DFT results

* tetragonal AlGaP2 (P-4m2): GFN1-xTB (tight binding) average volume per atom 22.0 A^3/atom
* hexagonal Hf3Ti2Ga3 (P6_3/mcm): DFT (LDA) average volume per atom 17.1 A^3/atom
* tetragonal lithium indium telluride (P4/mmm): MACE-MPA-0 (machine-learned potential) average volume per atom 28.4 A^3/atom
* orthorhombic KBiHf2O6 (Amm2), biaxially strained by +1.5% in the (100) plane: PET-OMat-S (machine-learned potential) average volume per atom 14.7 A^3/atom
* monoclinic NbNiGe2Si2 (C2), at p = 20 GPa: DFT (r2SCAN) average volume per atom 13.1 A^3/atom
* Fe3Pd (C2/m): MACE-MPA-0 (machine-learned potential) average volume per atom 13.0 A^3/atom; vs lab value: Fe3Pd (Pm-3m): volume = 13.91 Å³/atom (diffraction)
* AgCoO2 (R-3m): PET-OMat-S (machine-learned potential) average volume per atom 10.7 A^3/atom
* BN (F-43m), -1% biaxial strain in the (001) plane: CHGNet 0.3.0 (machine-learned potential) average volume per atom 5.9 A^3/atom; vs lab value: unstrained BN (F-43m): volume = 5.91 Å³/atom (diffraction)
* berthierite (FeSb2S4) (Pnma), at p = 2 GPa: DFT (LDA) average volume per atom 18.3 A^3/atom; vs lab value: FeSb2S4 (Pnma) at ambient pressure: volume = 21.77 Å³/atom (diffraction)
* rhombohedral InBAsBi (R3m): r2SCAN+D3(BJ) average volume per atom 22.0 A^3/atom
* trigonal HfMo5CN5 (P3m1), biaxially strained by -1.5% in the (0001) plane: DFT-PBE average volume per atom 10.2 A^3/atom
* orthorhombic HfPtSi2 (Pmc2_1), biaxially strained by -1.2% in the (010) plane: DFT (r2SCAN) average volume per atom 16.3 A^3/atom
* trigonal SrGeMoO6 (P312): PET-OMAD-S+D3(BJ) (machine-learned potential) average volume per atom 13.0 A^3/atom
* rhombohedral CsRbClI (R3m): PET-OMAD-S (machine-learned potential) average volume per atom 44.3 A^3/atom
* orthorhombic NbFeP (Pnma): DFT-PBE average volume per atom 12.9 A^3/atom
* hexagonal PrFeNi4 (P-6m2): CHGNet 0.3.0 (machine-learned potential) average volume per atom 14.4 A^3/atom
* tetragonal Ca2TiVO6 (P4/mmm): DFT-PBEsol (remark: doubtful) average volume per atom 11.0 A^3/atom
* monoclinic TiPtS2Se2 (Pm): r2SCAN+D3(BJ) average volume per atom 20.4 A^3/atom
* monoclinic Al4GaP4Sb (Cm): PET-OMAD-S (machine-learned potential) average volume per atom 21.8 A^3/atom
* tetragonal FeCo2PdNi4 (P-4m2): RPBE average volume per atom 11.9 A^3/atom
* monoclinic Sn4Si4C5Ge3 (Pm), biaxially strained by -0.75% in the (100) plane: DFT-PBEsol average volume per atom 16.6 A^3/atom
* monoclinic InZnSiN3 (Cc), biaxially strained by +2.4% in the (001) plane: MACE-MPA-0 (machine-learned potential) average volume per atom 12.5 A^3/atom
* rhombohedral Ni3Au3Sn2 (R-3m), biaxially strained by +3% in the (10-10) plane: DFT (r2SCAN) average volume per atom 16.6 A^3/atom
* trigonal Ga5SbP6 (P3m1): DFT-PBEsol average volume per atom 21.4 A^3/atom
* cubic Ni2MgGe (Fm-3m): MACE-MPA-0 (machine-learned potential) average volume per atom 13.0 A^3/atom
* TaNbN2 (Cm): DFT-PBE average volume per atom 10.9 A^3/atom
* rhombohedral InGaAl2O6 (R3), under uniaxial strain of +2% in the [0001] direction: PET-OMAD-S (machine-learned potential) average volume per atom 9.9 A^3/atom
* cubic TaGe (F-43m): DFT-PBE average volume per atom 25.2 A^3/atom
* trigonal Ga3AlP4 (P3m1): DFT-PBEsol average volume per atom 20.2 A^3/atom
* SnN (Fm-3m): DFT (r2SCAN) average volume per atom 14.3 A^3/atom
* tetragonal Ni2NCl (P-4m2): DFT-PBEsol average volume per atom 12.4 A^3/atom
* monoclinic Ga3Al3NAs5 (Pm), under uniaxial strain of +2.4% in the [001] direction: PET-MAD-S 1.6 (machine-learned potential) average volume per atom 20.6 A^3/atom